r2SCAN predicts that Mg3Ag3Zn8 (Pm-3m) (no spin) has a B0 of 58 GPa. r2SCAN gives dicalcium magnesium disilicate (P4̄2₁m) a B0 of 97 GPa. In experiments on it, the bulk modulus is 93.5 GPa (powder, synchrotron X-ray diffraction). r2SCAN gives Y2Cu2Sn (Cmmm) a B0 of 79 GPa. r2SCAN+U gives Sr8V6O19 (C2) a B0 of 141 GPa.